How well do first-principles methods describe mackinawite (FeS) (P4/nmm)?

Volume: calculated: DFT (LDA) 15.14 Å³/atom; r²SCAN+rVV10 18.36 Å³/atom; DFT-r2SCAN 19.5 Å³/atom; BEEF-vdW 18.94 Å³/atom; rVV10 16.39 Å³/atom | measured: 17.03 Å³/atom (298 K, diffraction)
Lattice constant a: calculated: rVV10 3.613 Å | measured: 3.675 Å (mackinawite); 3.674 Å (diffraction); 3.684 Å (mackinawite); 3.676 Å (mackinawite, Fe-rich Fe1+xS, x = 0.01-0.08)